DFT results

[TM] La3P2S (space group P-3m1) (remark: doubtful: it includes the strain energy of another functional's geometry): formation energy = -1.88 eV atom⁻¹
[PBEsol] CoTiGe (101̄0) surface (space group P6₃mc, hexagonal), 10.3 Å thick film: γ_surf = 2.59 J/m^2
[optPBE-vdW] ordered CdS₀.₅Se₀.₅ (space group Pm, monoclinic), neutral lithium in an interstitial position (Liᵢ), 24 atoms per supercell: calculated maximum bandgap in the neighbourhood of the Fermi energy = 0.692 eV, calculated E_gap (HOMO-LUMO) = 0.000 eV
[HSE06] ordered PbS₀.₆₂₅Se₀.₃₇₅ (space group Pm, monoclinic), substitutional arsenic on the sulfur site (As_S) (site 2 of 5), 1 out of 10 (remark: doubtful: it includes the strain energy of another functional's geometry): energy of substitution = 1.79 eV
[r2SCAN] Sn₂RbKS₃ (space group R3̄m, rhombohedral): conduction-band effective mass = 0.26 m_e
[SevenNet-l3i5 (machine-learned potential)] Pd₃Co (110) surface (space group P4/mmm, tetragonal), 3.8 Å thick film: γ_surf = 1.40 J/m^2
[r2SCAN] PdTa (110) surface (space group P4/nmm, tetragonal), 9.3 Å thick film: calculated bandgap = 0.00 eV
[r2SCAN+SOC] Ca₄Sr₃Ba₂ (001) surface (space group C2/m, monoclinic), 8.6 Å thick film: mean density of states in a window of roughly ±0.2 eV centred on E_F = 1.407 states/eV per atom
[HSE06] IrHfCa (100) surface (space group P4/nmm, tetragonal), 11.2 Å thick film: mean density of states in a window of roughly ±0.2 eV centred on E_F = 0.764 states/eV per atom
[r2SCAN+rVV10] Rh₃W (space group P6₃/mmc, hexagonal), substitutional nickel on the tungsten site (Ni_W), 1 out of 6: mean density of states in a window of roughly ±0.4 eV centred on E_F = 0.788 states/eV per atom, spin polarization around the Fermi energy = -1.75 %, net magnetic moment of the simulation cell (spin only) = 2.086 μB, largest local spin magnetic moment μ_spin = 1.089 μB
[r2SCAN] Mn23C6 (space group Fm-3m), Re substituting for Mn (12-fold site), 1 in 23 (remark: doubtful): energy of substitution = 0.96 eV
[HSE12s] Cd2Hg2STe3 (space group R3m): calculated E_gap (HOMO-LUMO) = 0.175 eV
[r2SCAN] GaPdLa (space group P6̄m2, hexagonal): mean density of states in a window of roughly ±0.4 eV centred on E_F = 0.721 states/eV per atom
[PET-MAD-S 1.6+D3(BJ) (machine-learned potential)] Bi₃Sb₃Se₂Te₇ (space group P3m1, trigonal), substitutional sulfur on the tellurium site (S_Te) (site 7 of 7), 1 out of 21: energy of substitution = -0.23 eV
[PBEsol] CeSrN₂ (space group R3̄m, rhombohedral): length of lattice vector a = 3.616 angstrom, cell length c = 17.76 angstrom; vs experiment: a = 3.622, c = 17.958 Å (diffraction)
[LDA+SOC] SnNi₂Pu₂ (100) surface (space group P4/mbm, tetragonal), 3.5 Å thick film (remark: not the ground state; doubtful: it includes the strain energy of another functional's geometry): γ_surf = 1.66 J/m^2
[r2SCAN] ordered Bi₂S₂.₅Se₀.₅ (010) surface (space group C2/m, monoclinic), 6.1 Å thick film: calculated bandgap = 0.90 eV
[r2SCAN] W₇V₂ (space group P3̄m1, trigonal): average volume per atom = 15.3 Å^3/atom
[r2SCAN] AuPd₄Nb₅ (110) surface (space group P4/mmm, tetragonal), 3.9 Å thick film: mean density of states in a window of roughly ±0.2 eV centred on E_F = 1.098 states/eV per atom
[HSE06+D3(BJ)] HfPtSe3Te (space group Cm), sheet, 1 layer: calculated lowest direct bandgap = 0.824 eV
[r2SCAN+rVV10] Zn₄Cu₅Ag (110) surface (space group P4/mmm, tetragonal), 4.2 Å thick film (remark: doubtful: the cells may differ in a second way, such as a distortion that only some of them made, so their differences needn't come from the stated change): mean density of states in a window of roughly ±0.2 eV centred on E_F = 0.397 states/eV per atom
[PBEsol+DMFT] Fe₃Si₄ (001) surface (space group C2/m, monoclinic), 4.4 Å thick film: calculated bandgap = 0.00 eV
[PBEsol] NpAl4 (space group C2/c) (remark: not the ground state): mean density of states in a window of roughly ±0.4 eV centred on E_F = 1.461 states/eV per atom, spin polarization around the Fermi energy = 68.15 %, largest local spin magnetic moment μ_spin = 3.454 μB
[r2SCAN] Pb₇S₃Se₄ (space group C2/m, monoclinic), neutral sulfur vacancy (V_S) (site 2 of 2), relative to the pure elements, supercell of 42 atoms: defect formation enthalpy ΔH_f = 2.51 eV